First-principles data

At the r²SCAN level, wurtzite Al0.75Sc0.25N with Ga on 8.33% of the cation sites ((0001) film at +1% biaxial strain, one quasi-random Al32Sc12Ga4N48 cell) (remark: not checked against measurements) shows a lattice constant a of 3.259 Å and a lattice constant c of 4.988 Å.
According to PBEsol, L12 TaIr3 (space group Pm-3m) has a lattice constant a of 3.883 Å. When it is measured, a = 3.886 Å (diffraction).